Simulation summary

Formula, Symmetry, Case, Method, Remark, Theoretical minimum direct band gap [eV], experiment
double perovskite Ba2MgWO6, Fm-3m, -, mTASK, -, 4.008, -
Rb2TeBr4I2, C2/m, -, HSEsol, -, 2.570, -
Sc₂CuAgSe₄, "Cm, No. 8", under 6 GPa, hybrid DFT (HSE06), -, 1.611, -
Pb₂LaNbO₆, "I4/m, No. 87", -, MN12-SX, -, 3.114, -
Ba₄SbBiO, "I4mm, No. 107", -, mBEEF, -, 1.047, -
MgCd₄O₅, "I4̄, No. 82", -, hybrid DFT (HSE06), -, 1.626, -
CsGeSe₃, "P1̄, No. 2", -, DSH, -, 2.976, -
SrBa₃S₄, "P4/mmm, No. 123", -, DD-RSH-CAM, -, 3.762, -
CaTaNO₂, "P4mm, No. 99", -, hybrid DFT (HSE06), doubtful: two programs disagree under PBEsol, 3.510, "CaTaNO2 (orthorhombic perovskite, Pnma): band gap = 2.47 eV (powder, UV-vis diffuse reflectance)"
zincblende MgTe, -, -1% uniaxial deformation along [110], DFT (r2SCAN), -, 3.073, unstrained MgTe (F-43m): band gap = 3.5 eV (quoted in the Experimental column of Table 1)
NaAg3ZrSe4, P-43m, "+2% biaxial strain in the (111) plane, other dimensions held", DFT (r2SCAN), -, 1.990, -
Mg₃BN₃, "P4/mmm, No. 123", -, DD-r²SCANH, -, 2.188, -